| Compound | Space group | System | observed | Method | Remark | Result |
|---|---|---|---|---|---|---|
| C2H12Ga2N2 | P21/c | at 4 GPa | - | TM | doubtful | direction-averaged hole mass m_h (harmonic mean) 1.739 m0 |
| C10H5F5Fe | P21/m, no. 11 | at a pressure of 2 GPa | C10H5F5Fe (P21/m): a = 6.632, b = 10.479, c = 7.011 Å (single crystal, 100 K, single-crystal X-ray diffraction, on the paper's own axes) | HSE06+D3 | doubtful: two programs disagree under rVV10 | unit-cell edge length c 6.951 Å; volume change -11.35 % |
| Pb4S2SeTe | R3m | R3m order with 10% unlike pairs | - | r2SCAN | - | direction-averaged hole mass m_h (harmonic mean) 0.230 m0; total energy minus that of the R-3m configuration in which 40% of pairs are unlike 0.802 meV atom⁻¹ |
| Fe6Ga2N | P4/mmm, no. 123 | - | - | r2SCAN | - | DOS within ~0.2 eV of E_F 0.514 states/eV per atom; spin polarization ratio near the Fermi energy -47.08 %; largest on-site spin moment 2.703 μ_B |
| CrCo7 | P4/mmm | -3% biaxial strain in the (001) plane | - | MACE-MPA-0 (machine-learned potential) | - | mean atomic volume 11 Å³ per atom |
| Cs2RbTaOF5 | I4mm, no. 107 | - | - | PET-OMat-S (machine-learned potential) | - | minimum optical phonon frequency ω_min at the Γ point (imaginary modes negative) -88.15 1/cm |
| ErPdSb | F-43m | - | - | r2SCAN | - | DOS within ~0.2 eV of E_F 2.480 states/eV per atom; mean Fermi speed 0.389 10⁵ m/s; spin polarization ratio near the Fermi energy -96.33 %; largest on-site spin moment 2.851 μ_B |
| AuAsSe | P21/m, no. 11 | at a pressure of 3 GPa | - | mBEEF | doubtful | DOS within ~0.2 eV of E_F 0.371 states/eV per atom |
| Nb2S3Te | - | sheet, -1.6% uniaxial strain along a shortest lattice vector | - | HSE06 | doubtful | E_vac − E_F 6.0 eV |
| CS2 | Pbcn | at 1.5 GPa | - | SCAN | - | calculated E_gap 2.6 eV |
| Pt3AuPd2Cu6 | I4mm | - | - | PBEsol | doubtful: the average over energy may be far from the value at the Fermi level itself, and can even change the other way | DOS within ~0.4 eV of E_F 0.813 states/eV per atom |
| Fe2P2O7 | C2/m, no. 12 | under uniaxial strain of +1% in the [010] direction, other dimensions fixed | - | PBEsol+DMFT | - | maximum long-time d-shell magnetic moment in the paramagnetic phase 3.878 μ_B; max. instantaneous d moment 3.894 μ_B |
| TlHBr2 | I4/mcm, no. 140 | under +3% shear between [110] and [001] | - | GLLB-SC | - | direction-averaged hole mass m_h (harmonic mean) 0.710 m0 |
| V4ZrS10 | P-3m1, no. 164 | - | - | LDA | - | net spin moment 0.2 μ_B/atom |
| Ge4S3Te | C2/m, no. 12 | - | - | PBEsol | - | formation energy -0.2 eV/atom |
| delafossite AgInO2 | R-3m | -3% biaxial strain in the (11-20) plane | - | GAM | - | E(ε) − E(0) 20.75 meV atom⁻¹; mean in-plane stress (negative in compression) -6.990 GPa |